Computed values

When Ba3ZrHf2O9 in P4/mmm (+1% biaxial strain in the (001) plane) is calculated with DFT-PBEsol, the mean electron mass is 0.51 electron masses.
When Bi2TeSe in #156 is calculated with PET-OMat-S+D3(BJ) (machine-learned potential), the lowest optical phonon at the zone centre (negative if imaginary) is 19.08 cm⁻¹.
When MnVO3F in #63 is calculated with PBE+U, the energy of formation is -2.38 eV per atom.
We ran PET-OMat-S (machine-learned potential) on L21 TiCo2Sn and found that its longitudinal speed of sound in a polycrystal is 5.744 km/s, its transverse speed of sound in a polycrystal is 3.281 km/s and its elastic Debye temperature is 449.6 K.
When gamma-AlH3 (under uniaxial strain of +1% in the [100] direction) is calculated with SevenNet-0 (machine-learned potential), the energy relative to the unstrained cell is 0.170 meV/atom and the uniaxial stress, positive in tension is 0.554 GPa.
When CuO in P42/mmc (+1.5% biaxial strain in the (100) plane) is calculated with SevenNet-0 (machine-learned potential), the volume is 11.2 Å³ per atom. Measurements on unstrained CuO (C2/c) find a volume of 10.13 Å³/atom (diffraction).
When In3GaAlP5 in #44 (+5.4% shear deformation between [100] and [010]) is calculated with AM05, the theoretical smallest direct gap is 1.115 eV.
We ran DFT-HSE06 on a 2D sheet of PbTiBr6 and found that its theoretical smallest direct gap is 2.367 eV.